Calculated properties

Crystal	Space group	System	experimental value	Theory	Remark	Cell volume per atom [Å3/atom]
MgHF	F-43m	-	-	DFT (PBEsol)	-	9.6
monoclinic GaInO₃	Cm	-	GaInO3 (P63/mmc): volume = 11.42 Å³/atom (diffraction)	DFT (PBE)	-	12.5
orthorhombic PdCoGeSi	Pmn2₁	-	-	DFT (PBE)	-	14.3
trigonal Cd₆S₂Se₃Te	P3m1	-	-	Stillinger-Weber (force field)	-	27.6
Sn2Si3	Imm2	-1% biaxial strain in the (100) plane	-	MACE-MPA-0 (machine-learned potential)	-	25.6
trigonal Hg₅MgSe₃Te₃	P3m1	-	-	DFT (PBEsol)	doubtful	31.3
trigonal ZrTaSe₃Te	P3m1	-	-	rev-vdW-DF2	-	24.9
trigonal NbSiC₂	P3m1	(0001) plane strained biaxially by +2%	-	DFT (PBEsol)	-	12.4
Sr3Zr2PbO9	P4/mmm	-	-	r2SCAN meta-GGA	-	14.6
Co	Fm-3m	-1.5% uniaxial strain along [110]	unstrained Co (Fm-3m): volume = 11.17 Å³/atom (diffraction)	DFT (PBEsol)	-	10.3
trigonal silver aluminum disulfide (AgAlS₂)	P3m1	-	volume = 18.14 Å³/atom (diffraction)	PET-MAD-S 1.6 (machine-learned potential)	-	18.4
c-titanium(IV) sulfide	-	under 2 GPa pressure	TiS2 (C2/m) at ambient pressure: volume = 39.12 Å³/atom (diffraction)	PET-OMAD-S (machine-learned potential)	-	17.8